Task: estimate the HSE06 result for AgNiF4 (space group P21/c) (spins parallel).
Answer: theoretical bandgap energy 0.00 eV

Task: estimate the PBEsol result for Pb3Mg2Sn3S8 (space group Cm).
Answer: average volume per atom 23.0 A^3/atom

Task: estimate the PBEsol result for La2Cu6Al (space group P-3m1).
Answer: theoretical bandgap energy 0.00 eV

Q: What does PET-OMat-S+D3(BJ) (machine-learned potential) give for C6H6N2O2 (space group Pna21) (at 4 GPa)?
A: The average volume per atom is 7.7 A^3/atom.
When C6H6N2O2 (Pna21) at ambient pressure is measured, the volume is 9.22 Å³/atom (100 K, diffraction).

Task: estimate the r2SCAN result for MnFe8Pt2Ni (space group Pmm2).
Answer: near-Fermi-level density of states (DOS, window half-width ≈ 0.4 eV) 0.726 states/eV per atom, spin polarization P close to the Fermi level -56.67 % and largest atomic spin magnetic moment 3.342 Bohr magnetons

Q: What does PBEsol give for RuNi3Co3Al (space group R3m)?
A: The theoretical bandgap energy is 0.00 eV.

Q: What does WC give for CoNi2Zn (space group P4/mmm)?
A: The average volume per atom is 11.0 A^3/atom.

Task: estimate the MACE-MPA-0 (machine-learned potential) result for SrMg2Pd (space group Cmcm).
Answer: average volume per atom 25.7 A^3/atom

Q: What does GAM give for W2Mo2CrN5 (space group P3m1)?
A: The theoretical bandgap energy is 0.00 eV.

Q: What does PET-OMat-S (machine-learned potential) give for AlB2-type VB2 (space group P6/mmm)?
A: The average volume per atom is 7.9 A^3/atom.
Experiment gives VB2 (P6/mmm) a volume of 7.93 Å³/atom (295 K, diffraction).

Task: estimate the HSE06 result for AgBGeS4 (space group I-4).
Answer: formation energy from the elements -0.36 eV atom⁻¹

Q: What does PBEsol give for La2Zr2O7 (space group C2/m) (-3% (001) biaxial strain)?
A: The theoretical minimum vertical band gap is 4.286 eV.

Task: estimate the LAK result for Mg2PdAl (space group P4/mmm) (under uniaxial strain of -2.4% in the [100] direction).
Answer: average volume per atom 17.2 A^3/atom

Task: estimate the PET-OMat-S (machine-learned potential) result for ScTi2InN (space group P4/mmm).
Answer: bulk elastic modulus 129 GPa

Q: What does r2SCAN give for UNi4Al (space group F-43m) (+3% (001) biaxial strain) (remark: doubtful: the average over energy may be far from the value at the Fermi level itself, and can even change the other way)?
A: The near-Fermi-level density of states (DOS, window half-width ≈ 0.2 eV) is 1.241 states/eV per atom.

Q: What does rev-vdW-DF2 give for Sc4Se3Te3 (space group R-3m) (+1.5% (0001) biaxial strain)?
A: The average volume per atom is 27.2 A^3/atom.

Task: estimate the LDA result for CoNi3 (space group I4/mmm).
Answer: bulk elastic modulus 259 GPa

Q: What does r2SCAN give for Mg2TaN3 (space group C2/c) (+1.5% [010] uniaxial strain, lateral dimensions fixed)?
A: The electron effective mass m* is 0.62 m_0.

Q: What does PBEsol give for IrCo6Ag5 (space group Cmmm)?
A: The formation energy from the elements is 0.44 eV atom⁻¹.

Q: What does PET-OMAD-S (machine-learned potential) give for Ta5Nb2 (space group I4/mmm)?
A: The average volume per atom is 17.6 A^3/atom.

Task: estimate the r2SCAN result for Ni3Sb (space group I4/mmm) (remark: without LO-TO splitting).
Answer: highest optical phonon frequency at Γ 253 cm⁻¹

Q: What does PBEsol give for HfRhSn (space group Pnma)?
A: The bulk elastic modulus is 139 GPa.

Q: What does DD-r2SCANH give for Zn2SnGeN4 (space group Pmn21) (+0.75% biaxial strain in the (010) plane)?
A: The theoretical bandgap energy is 1.95 eV.

Task: estimate the r2SCAN+SOC result for Pt8Zr (space group I4/mmm).
Answer: near-Fermi-level density of states (DOS, window half-width ≈ 0.2 eV) 0.881 states/eV per atom

Q: What does PBEsol give for ZrIr2Au (space group P4/mmm) (under uniaxial strain of +2% in the [001] direction)?
A: The near-Fermi-level density of states (DOS, window half-width ≈ 0.2 eV) is 0.769 states/eV per atom, the average v_F is 3.344 10⁵ m/s, the total energy per atom referenced to zero strain is 4.537 meV atom⁻¹ and the uniaxial stress (tension positive) is 4.609 GPa.

Q: What does r2SCAN give for Ca2Ir4CdSi3 (space group P-4m2)?
A: The bulk elastic modulus is 155 GPa.

Task: estimate the LDA result for GeSi7 (space group R-3m).
Answer: average volume per atom 21.5 A^3/atom

Q: What does rSCAN give for ScBi (space group Pm-3m)?
A: The formation energy from the elements is -0.49 eV atom⁻¹.

Task: estimate the SevenNet-0 (machine-learned potential) result for K2CuAgHf2O6 (space group Amm2) (remark: without LO-TO splitting).
Answer: highest optical phonon frequency at Γ 691 cm⁻¹

Task: estimate the LDA result for W2TiMoS8 (space group P3m1) (+1.6% biaxial strain in the (0001) plane).
Answer: average volume per atom 17.6 A^3/atom

Q: What does SG4 give for BaGe2 (space group P-3m1)?
A: The near-Fermi-level density of states (DOS, window half-width ≈ 0.2 eV) is 0.186 states/eV per atom and the average v_F is 4.539 10⁵ m/s.

Q: What does HSE06 give for PbTaNbO6 (space group P-1) (P-1 ordering, 33% unlike pairs)?
A: The D_calc is 7.146 g cm⁻³, the average nearest-neighbor distance is 1.938 Å, the cell parameter a is 5.368 Å, the cell parameter along the b axis is 7.442 Å and the c-axis lattice parameter is 7.655 Å.